Simulation summary

According to PET-OMAD-S (machine-learned potential), InAl3N4 (space group Pm) has an atomic volume of 12 Å^3/atom.

At the DFT (PBEsol) level, ZrW3O8 (space group P1) shows an atomic volume of 10 Å^3/atom.

At the HSE06 hybrid DFT level, In4GaP4Bi (space group Imm2) shows an atomic volume of 27 Å^3/atom.

According to DFT (PBEsol), BaTa2As2O11 (space group R-3m) (remark: doubtful) has a directional harmonic mean hole mass ⟨1/m_h*⟩⁻¹ of 1.521 m_e.

At the MACE-MPA-0 (machine-learned potential) level, EuMnCoP2 (space group I-4m2) shows a formation enthalpy of -0.9 eV/atom.

At the WC level, Cu3Sc3SiSe8 (space group P-4) shows a conduction-band effective mass of 0.53 m_e.

At the r2SCAN meta-GGA level, Y2SbO2 (space group I4/mmm) shows a DOS near E_F (about ±0.2 eV) of 0.128 states/eV per atom.

At the r2SCAN meta-GGA level, ZrTaAg (space group P4/nmm) shows a DOS near E_F (about ±0.4 eV) of 0.820 states/eV per atom.

At the DFT (PBEsol) level, BaCaAgAuBi2 (space group C2/m) shows a DOS near E_F (about ±0.4 eV) of 0.123 states/eV per atom and a BaCaAu2Bi2–BaCaAg2Bi2 mixing energy (P-3m1 endmembers as reference) of 2.324 meV per atom.

At the PET-OMAD-S+D3(BJ) (machine-learned potential) level, KNa2InCl6 (space group R-3) (remark: without LO-TO splitting) shows a highest optical phonon frequency at Γ of 281 1/cm.

According to r2SCAN meta-GGA, γ-TiAl (space group P4/mmm) has an atomic volume of 16 Å^3/atom.

At the DFT (PBEsol) level, Cd2SSe (space group R3m) (-1.5% biaxial strain in the (0001) plane) shows an atomic volume of 26 Å^3/atom.

At the r2SCAN meta-GGA level, Sr6SnS8 (space group Fm-3m) shows a volumetric mass density of 3.499 g cm⁻³, a ⟨d_NN⟩ of 2.821 Å, a lattice parameter a of 11.96 Å and a ⟨d_NN⟩ (Sr site, 6-fold coordination) of 3.004 Å.

In the lab, BaS3 (P-421m) shows an optical gap of 2.6 eV (give or take 0.1, at room temperature, from a Tauc plot of transmittance, on a polycrystalline film). According to DFT (PBEsol), BaS3 (space group P-421m) (on the lattice of BaSe3) has a calculated minimum direct band gap of 1.245 eV.

According to r2SCAN meta-GGA, AlB2-type TiB2 (space group P6/mmm) (+2.4% biaxial strain in the (10-10) plane) has a DOS near E_F (about ±0.2 eV) of 0.138 states/eV per atom, a strain energy of 18.94 meV per atom and a direction-averaged in-plane stress σ_ip (positive for tension) of 14.14 GPa.

At the DFT (PBEsol) level, RhCoP (space group F-43m) shows a wavenumber of the lowest-lying optical phonon at the Brillouin zone centre (negative if imaginary) of 271.6 1/cm.

According to r2SCAN meta-GGA, Cu2InGaS4 (space group I-4) (-0.75% uniaxial strain along [110]) has a calculated minimum direct band gap of 0.811 eV.

At the TPSS level, Ta4C3Si (space group Pmm2) shows an atomic volume of 13 Å^3/atom.

At the PET-MAD-S 1.6 (machine-learned potential) level, Bi2InTe4Cl (space group C2/m) shows a Voigt–Reuss–Hill shear modulus of 11.29 GPa, a Hill Young's modulus E_H of 29.23 GPa, a maximum zone-centre vibrational frequency of the computational cell of 171.6 1/cm, a ν (Hill average) of 0.294, an aggregate compressional wave velocity V_P of 2.406 km s⁻¹ and a v_t (polycrystal) of 1.300 km s⁻¹.

At the rev-vdW-DF2 level, HfSn2Se6 (space group R-3) (+1.2% uniaxial strain along [11-20]) shows an atomic volume of 27 Å^3/atom.

At the DFT-LDA level, O (space group P42/mnm) (remark: without LO-TO splitting) shows a highest optical phonon frequency at Γ of 1609 1/cm.

At the HSE06 hybrid DFT level, Cs4TlCl5 (space group I4) (+2.4% uniaxial strain along [100]) shows a calculated VBM–CBM gap of 5.3 eV.

At the r2SCAN meta-GGA level, Mg2Zn2SSe3 (space group P3m1) (+2% uniaxial strain along [11-20]) shows an atomic volume of 24 Å^3/atom.

At the MS-B86bl level, Y3CoAl3Sn2 (space group P-62m) shows a DOS near E_F (about ±0.2 eV) of 0.312 states/eV per atom.